Sr2ZrTiO6 in I4/m (under uniaxial strain of -1.5% in the [110] direction) was studied in GGA-PBEsol, where its volume equals 13 Å3/atom.
Within PET-MAD-S 1.6 (machine-learned potential), MoNb4N5 in Immm is found to have a volume of 11 Å3/atom.
Mg2Pt2TlHgSi2 in P3m1 (+0.8% (0001) biaxial strain) was studied in GGA-PBE, where its volume equals 21 Å3/atom.
Within rigid-ion Morse (force field), Ba4SrSn5O15 in P4/mmm is found to have a volume of 14 Å3/atom.
MgGeO2 in P4mm was studied in DFT-LDA, where its volume equals 14 Å3/atom.
VFeSb in F-43m was studied in PBE+U, where its volume equals 16 Å3/atom.
Within PET-OMAD-S (machine-learned potential), Ag6STeI2 in C2 (under uniaxial strain of -1.5% in the [001] direction) is found to have a volume of 25 Å3/atom.
Within GGA-PBE, willemite-II Si3N4 (-1% (111) biaxial strain) is found to have a volume of 10 Å3/atom. In experiments on unstrained Si3N4 (P63/m), the volume is 10.42 Å³/atom (diffraction).
MnP-type NiSi (at 6 gigapascals) was studied in PET-OMat-S (machine-learned potential) (remark: doubtful: it relaxed to a cell whose proportions differ from the given one's by over 8%), where its volume equals 12 Å3/atom. Experiment gives NiSi (Pnma) at ambient pressure a volume of 12.10 Å³/atom (diffraction).
Within MACE-MPA-0 (machine-learned potential), Li2Mg4CoAu in R-3m is found to have a volume of 17 Å3/atom.
Na2LiAg2F5 in Imm2 (at 3 gigapascals) was studied in GGA-PBEsol, where its volume equals 12 Å3/atom.
MoTe4Br in P-1 (at 4 gigapascals) was studied in PBE+D3(BJ), where its volume equals 26 Å3/atom.
Within rev-vdW-DF2, SnGe4STe4 in R3m is found to have a volume of 27 Å3/atom.
3R-GaSe was studied in PBE+D3(BJ), where its volume equals 25 Å3/atom. Experimentally, GaSe (P63/mmc) has a volume of 24.24 Å³/atom (diffraction).
Within PET-OMat-S+D3(BJ) (machine-learned potential), wurtzite ZnTe is found to have a volume of 28 Å3/atom. As measured, ZnTe (P63mc) has a volume of 27.59 Å³/atom (diffraction).
InNaO in P4/mmm was studied in rVV10, where its volume equals 17 Å3/atom.
Within GGA-PBEsol, NiSn4 in Ccce is found to have a volume of 22 Å3/atom.
Within SevenNet-l3i5 (machine-learned potential), HfZr6TiN8 in P2/m (under uniaxial strain of -1.5% in the [010] direction) is found to have a volume of 12 Å3/atom.
PbSnPAs in R3m was studied in RPBE+D3, where its volume equals 34 Å3/atom.
hexagonal WO3 in P6/mmm was studied in GGA-PBEsol, where its volume equals 15 Å3/atom. Experimentally, WO3 (P6/mmm) has a volume of 14.99 Å³/atom (diffraction).
PbSnSeTe in P4/mmm (under uniaxial strain of +2% in the [110] direction) was studied in GGA-PBEsol, where its volume equals 31 Å3/atom.
rocksalt CdO was studied in GGA-PBE, where its volume equals 14 Å3/atom. When it is measured, the volume is 12.95 Å³/atom (diffraction).
In7Ga in Cmmm (under uniaxial strain of +1.5% in the [100] direction) was studied in GGA-PBE, where its volume equals 26 Å3/atom.
Within r²SCAN, WMoO6 in P4/mmm (at 6 gigapascals) is found to have a volume of 13 Å3/atom.